DFT results

According to HSE06+D3, monoclinic C8H8Br4 in P2_1/c has a volume per atom of 13.9 Å^3/atom. In experiments on it, the volume is 13.40 Å³/atom (173 K, diffraction).
At the PBEsol level, orthorhombic Ca2OS in Pmmn shows a D_calc of 2.850 g cm⁻³, a mean nearest-neighbor separation of 2.392 Å, a unit-cell parameter a of 3.794 Å, a unit-cell parameter b of 4.535 Å, a c lattice constant of 8.683 Å and a mean radius of the first coordination shell around the calcium site of 2.282 Å.
At the MS-PBEl level, tetragonal HfPd in P4/nmm shows an average DOS within approximately ±0.2 eV of the Fermi level of 0.864 states/eV per atom and an average band velocity magnitude at EF of 2.731 10⁵ m/s.
At the PET-OMat-S (machine-learned potential) level, rock-salt SnTe (uniaxial strain ε = +0.5% along [111]) shows a volume per atom of 32.9 Å^3/atom. Measurements on unstrained SnTe (Fm-3m) find a volume of 31.45 Å³/atom (diffraction).
According to SevenNet-0+D3(BJ) (machine-learned potential), tetragonal CaC2 in I4/mmm has a volume per atom of 15.6 Å^3/atom. Experimentally, CaC2 (P-1) has a volume of 16.32 Å³/atom (diffraction).
According to MACE-MPA-0 (machine-learned potential), tetragonal SrLa2Nb2O9 in I4/mmm has a lowest Γ-point phonon frequency excluding acoustic modes (imaginary reported as negative) of -66.75 cm⁻¹.
At the HISS level, orthorhombic Ge3Se in Cmcm shows a calculated band gap Eg of 0.00 eV.
According to r2SCAN, trigonal BaMnOsO6 in P312 (biaxial ε∥ = -1.5%, (0001) plane) has a strain along the (0001) plane normal of 1.566 %.
According to EAM (force field), tetragonal Ta2Ag9Ni in I4/mmm (I4/mmm ordering, 56% unlike pairs) has a ΔE vs. P4/mmm order of -81.50 meV per atom.
At the SevenNet-l3i5 (machine-learned potential) level, tetragonal ordered Mg0.5Zn0.5S in P-4m2 (biaxial ε∥ = +0.75%, (001) plane) shows a volume per atom of 21.8 Å^3/atom.
According to SCAN, triclinic Mg10N4SeS3 in P1 (remark: doubtful: it includes the strain energy of another functional's geometry) has an E_f of -1.14 eV per atom.
According to MACE-MPA-0 (machine-learned potential), RhPd4Zn5 in P4/mmm (remark: without LO-TO splitting) has a top zone-centre optical mode of 185 cm⁻¹.
At the r²SCAN+D3(BJ) level, monoclinic C20H14N2S6 in P2_1/c (at a pressure of 1.5 GPa) shows a first-shell H bond distance (max.) of 1.087 Å and a relative volume change of -8.091 %.
At the PBEsol level, orthorhombic Mn2Pt3Au3 in Pmmm shows an average DOS within approximately ±0.2 eV of the Fermi level of 0.243 states/eV per atom, a spin polarization ratio near the Fermi energy of 64.38 %, a G_VRH of 69.68 GPa, a Young's modulus (Voigt–Reuss–Hill average) of 187.4 GPa, a largest atomic spin magnetic moment of 4.048 μB and a VRH Poisson's ratio of 0.345.
At the HSE06+BSE level, Sc2VPO8 in I-4m2 (at 6 GPa) shows a lowest direct exciton binding energy of 0.825 eV, a photon energy of the first optically allowed exciton resonance of 4.016 eV and an index of refraction at 589 nm (excitons included) of 2.135.
At the PET-OMat-S (machine-learned potential) level, TiTa2Mo in P4/mmm (remark: without LO-TO splitting) shows a top zone-centre optical mode of 232 cm⁻¹.
At the PET-MAD-S 1.6 (machine-learned potential) level, Ti3TaC3 in Cmcm (+1.6% biaxial strain in the (010) plane, other dimensions held) shows a strain energy Es of 8.620 meV per atom and a mean biaxial stress (tension positive) of 7.199 GPa.
According to LDA, Ca2Al2Se5 in P-3m1 has an E_f of -1.33 eV per atom.
At the MGGAC level, trigonal Nb3Co8Pt in P3m1 shows an average DOS within approximately ±0.4 eV of the Fermi level of 1.013 states/eV per atom, a spin polarization ratio near the Fermi energy of -29.36 % and a largest atomic spin magnetic moment of 1.876 μB.
At the HSE06 level, CaPb2Te3 in Immm (+1% uniaxial strain along [010], other dimensions held) shows a calculated band gap Eg of 1.58 eV.
At the HSE06 level, trigonal PbMoF6 in P312 (uniaxial strain ε = -3% along [0001]) shows a unit-cell parameter a of 5.590 Å, a c lattice constant of 5.229 Å, a D_calc of 4.895 g cm⁻³, a mean nearest-neighbor separation of 2.021 Å, a minimum first-shell distance around F of 1.956 Å and a first-shell F bond distance (max.) of 1.956 Å.
According to HSE06+D3(BJ), monoclinic C6N6O3 in P2_1/c (at a pressure of 2 GPa) has a calculated band gap Eg of 5.05 eV.
According to r2SCAN, orthorhombic V2NiRu7Si6 in Fmm2 (biaxial ε∥ = -0.75%, (001) plane) has an average DOS within approximately ±0.4 eV of the Fermi level of 0.488 states/eV per atom, a strain energy Es of 2.191 meV per atom and a mean biaxial stress (tension positive) of -3.551 GPa.
According to r2SCAN, V2Ir3Zn in P4/mmm (on the lattice of V2Au3Zn) has an average DOS within approximately ±0.4 eV of the Fermi level of 0.944 states/eV per atom.
At the r²SCAN+rVV10 level, triclinic CuFeBr2I2 in P1 shows a CBM effective mass of 4.60 mₑ.
At the PET-OMat-S (machine-learned potential) level, trigonal Au5Ag4Sb in P3m1 shows a volume per atom of 21.1 Å^3/atom.
According to r2SCAN, orthorhombic W3Mo4 in Fmm2 has a first-shell W bond distance (max.) of 2.744 Å.
According to RPA@r²SCAN, cubic AuCu2Al in F-43m has an E_f of -0.21 eV per atom.
At the HSE06 level, Cu2CdSiSe2Te2 in Fmm2 (-2.25% biaxial strain in the (100) plane) shows a calculated smallest direct gap of 1.184 eV, a strain energy Es of 8.502 meV per atom and a mean biaxial stress (tension positive) of -2.327 GPa.
At the PBEsol level, monoclinic Sr2Ta2O7 in C2/m shows a compression modulus of 89 GPa.
According to PBEsol, orthorhombic CeAl in Cmcm has a D_calc of 6.444 g cm⁻³, a mean nearest-neighbor separation of 2.884 Å, a unit-cell parameter a of 3.185 Å, a unit-cell parameter b of 12.03 Å and a c lattice constant of 4.497 Å. Experiment gives CeAl (CeAl type, Cmcm) a density of 5.43 g/cm³ (from lattice constants).
According to WC, tetragonal CrPt5 in P4/mmm has an E_f of -0.11 eV per atom.